DFT results

We ran DFT (PBEsol) on the (010) surface of ZnP2 (Pna21) (7.6 Å film) and found that its work function Φ is 5.11 eV.
When Nb8Zn2C4AsP (Imm2) is calculated with r2SCAN meta-GGA, the mean As–neighbor distance (6 nearest neighbors) is 2.604 angstrom.
When a neutral N-on-As antisite in In2AlN2As (Imm2) (30-atom cell) is calculated with r2SCAN meta-GGA, the density of states within about 0.4 eV of the Fermi energy is 0.055 states/eV per atom.
When a Hf4C2AsTe(11-20) slab (P-6m2) (film thickness 6.9 Å) is calculated with r2SCAN meta-GGA, the work function Φ is 3.99 eV.
We ran DFT (PBEsol) on the Ru_Hf defect in zircon-type hafnium silicate (substituted fraction x = 1/8) and found that its net spin magnetisation per cell is 4 μ_B and its maximum site-projected spin moment is 2.441 μ_B.
When MgNd2Ni2 (P4/mbm) is calculated with r2SCAN meta-GGA, the average volume per atom is 21.4 Å^3/atom.
We ran DD-r²SCANH on CuSiO3 (Pmma) (remark: not the ground state) and found that its theoretical energy of the lowest unoccupied state relative to the highest occupied state is 5.493 eV and its maximum site-projected spin moment is 0.810 μ_B.
We ran Stillinger-Weber (force field) on ZnHg3Te4 (Pmn21) and found that its Debye temperature Θ_D from the average sound velocity is 150.8 K.
We ran HSE06 hybrid DFT on the Se_Cl defect (6-fold site) in Cs2ScCl5 (P4/mmm) (substituted fraction x = 1/20) and found that its theoretical largest gap near E_F is 2.951 eV, its theoretical energy of the lowest unoccupied state relative to the highest occupied state is 1.132 eV, its net spin magnetisation per cell is 1 μ_B and its maximum site-projected spin moment is 0.508 μ_B.
When a Pd5Au(100) slab (C2/m) (film thickness 4.5 Å) is calculated with HSE06 hybrid DFT, the density of states within about 0.2 eV of the Fermi energy is 1.019 states/eV per atom.
We ran optPBE-vdW on S substituting for C in rock-salt TaC (Fm-3m) (1 in 27) and found that its density of states within about 0.4 eV of the Fermi energy is 0.340 states/eV per atom.
When the Va_Cu⁰ defect (next to 3 Al and 9 Cu) in NiCu2Al (Cm) (vs. pure elements, 36 atoms/cell) is calculated with BEEF-vdW (remark: doubtful: it includes the strain energy of another functional's geometry), the defect formation energy is 0.95 eV.
When a Ta7Cr6(10-11) slab (R-3m) (film thickness 12.6 Å) is calculated with HSE06 hybrid DFT, the work function Φ is 4.09 eV.
When the (100) surface of LaCuRhGe2 (I-4m2) (6.3 Å film) is calculated with DFT (PBEsol), the density of states within about 0.2 eV of the Fermi energy is 0.595 states/eV per atom.
When KTlSe3 (Cmc21) is calculated with r2SCAN meta-GGA, the hole effective mass m_h* harmonically averaged over directions is 0.929 m0.
When TeO2 (Fdd2) is calculated with r²SCAN+D4, the formation enthalpy is -1.09 eV per atom. Experimentally, TeO2 (P41212) has a formation enthalpy of -323.3 kJ/mol (298 K, Barin thermochemical tables).